Calculated properties

[r2SCAN meta-GGA] CaV4O10 [Aem2]: computed VBM–CBM gap = 0.00 eV
[r2SCAN meta-GGA] Y2AlGe3(101) surface [Pnma], top layer Y, then Al and Ge: work function φ = 3.57 eV
[HSE06 hybrid DFT] ordered Ge0.75Si0.25O2 [P3221], hydrogen at an interstitial site (remark: further charges may be stable): (1+/1−) defect level above the top of the valence band = 4.86 eV, (1+/1−) defect level below the bottom of the conduction band = 1.08 eV
[r2SCAN meta-GGA] quadruple perovskite CaPd3V4O12(100) surface, top layer CaPd3O4, then 2 O: work function φ = 4.27 eV
[r2SCAN meta-GGA] RuSbAs [Pmn21], (011) surface, ending in half a plane of Sb over As, from the bulk band edges: ionisation energy = 5.12 eV
[HSE06 hybrid DFT] ZnAl2GeN4 [I-42m], indium-for-zinc substitution: (1+/0) defect level above the top of the valence band = 4.18 eV, (1+/0) defect level below the bottom of the conduction band = 0.05 eV
[r²SCAN+rVV10] C10H14Cd2Cl4CuN4O8 [P-1]: average volume per atom = 11.9 A^3/atom [experiment: volume 12.39 Å³/atom (190 K, diffraction)]
[r²SCAN+rVV10 with HSE06 band edges] Ag2InGaSe4 [I-4], interstitial H, in the growth that favours it most (remark: further charges may be stable): formation energy in the +1 charge state with the Fermi level at the valence band maximum = 0.77 eV, formation energy in the -1 charge state with the Fermi level at the valence band maximum = 3.11 eV